orthorhombic platinum silicide by r²SCAN => average DOS within approximately ±0.4 eV of the Fermi level 0.219 states/eV per atom
Nb3In [Pm-3n] by r²SCAN => theoretical density 8.754 g/cm^3, average nearest-neighbor distance 2.731 Å, lattice parameter a 5.305 Å, average nearest-neighbor distance around In (CN = 12) 2.966 Å [experimental value: a = 5.303 Å (experimental column of Table I)]
CdCl₂ (cadmium chloride), nanosheet, 2L, θ = 180°, Cl atop Cd by LDA (VWN) => calculated band gap 3.50 eV
ordered TiSe₀.₅S₀.₅ [No. 14], superlattice, 2/2 stacking by LDA (remark: doubtful: this method may have relaxed the cell to another structure than the given one) => mean atomic volume 15.1 Å³/atom
BaSrCa2N2Cl2 [R3m], 1 + 1 superlattice by PBE+D3(BJ) (remark: doubtful: it includes the strain energy of another functional's geometry) => formation energy from the elements -1.81 eV per atom
HfZrGeSiO8 [P2], 2 + 2 superlattice by GGA-PBEsol => direction-averaged hole mass mh (harmonic mean) 1.498 m_0
PbP [P-3m1] by GGA-PBE => formation energy from the elements 0.05 eV per atom
MnFeCoNi [No. 47], superlattice, 2/2 stacking by GGA-PBE => average DOS within approximately ±0.4 eV of the Fermi level 1.187 states/eV per atom, spin polarization near the Fermi level -20.32 %, highest spin magnetic moment among all atomic sites 2.908 μB
FeNiSeTe [No. 156], superlattice, 1/1 stacking by GGA-PBE => formation energy from the elements -0.06 eV per atom
ordered GaSe₀.₅S₀.₅, nanosheet, 2L, θ = 180°, Se atop Ga by optB88-vdW (remark: doubtful) => EA 4.69 eV
CoNiTe₄ [No. 164], superlattice, 1/1 stacking by MACE-MPA-0 (machine-learned potential) => formation energy from the elements -0.25 eV per atom
ordered Hg₀.₅Mg₀.₅Se [No. 186] by HSE06@PBE => calculated band gap 1.06 eV